DFT results

Formula & Symmetry & Case & Theory & Remark & Static k value & measured \\
\hline
CsGaS$_{2}$ & R$\bar{3}$m & lattice fixed to that of CsScS$_{2}$ & DFT (r2SCAN) & - & 31.4 & - \\
LaN$_{2}$OTa & Pmc2$_{1}$ & - & DFT (PBEsol) & - & 89.6 & LaN2OTa (alloy, C2/m): static permittivity = 200 \\
β-aluminium titanate & - & under uniaxial strain of -1.2% in the [010] direction & DFT (PBEsol) & - & 14.1 & - \\
monoclinic Cu$_{2}$S$_{3}$Si & Cc & - & DFT (PBEsol) & doubtful & 11.1 & - \\
B-tantala & C2/c & (001) biaxial strain, ε$_{∥}$ = -1.5%, ε$_{⊥}$ = 0 & DFT (PBEsol) & - & 30.6 & unstrained Ta2O5 (amorphous): static permittivity = 25 \\
O$_{4}$PtSn & I4$_{1}$md & - & DFT (PBEsol) & doubtful & 13.4 & - \\
CuAlCl$_{4}$ (copper(I) tetrachloroaluminate) & C2 & - & DFT (r2SCAN) & - & 4.3 & - \\
SrHfO$_{3}$ (strontium hafnate) & C2/m & - & DFT (r2SCAN) & - & 12.3 & SrHfO3 (Pnma): static permittivity = 31 (ceramic, at 1 MHz) \\
ClCs$_{5}$F$_{4}$ & C2/m & [100]–[010] shear strain: +2.25% & DFT (PBEsol) & - & 13.2 & - \\
CsNaP$_{2}$Zn$_{2}$ & P$\bar{3}$m1 & - & DFT (PBEsol) & doubtful & 14.7 & - \\
InS (indium monosulfide) & Pnnm & under biaxial strain of +0.5% in the (100) plane & DFT (r2SCAN) & - & 13.9 & - \\
Al$_{3}$GaIn$_{2}$P$_{6}$ & P$\bar{4}$m2 & - & DFT (PBEsol) & - & 11.9 & - \\
Al$_{2}$As$_{4}$Sr$_{3}$ & C2/c & - & DFT (r2SCAN) & - & 15.5 & - \\
orthorhombic magnesium silicon nitride & - & - & DFT (PBEsol) & - & 8.8 & static permittivity = 10 (powder) \\
Ba3Pb2SnS6 & C2 & - & DFT (PBEsol) & - & 61.9 & - \\
Ag$_{3}$AsK$_{3}$P & R3m & - & r2SCAN+D4 & - & 11.9 & - \\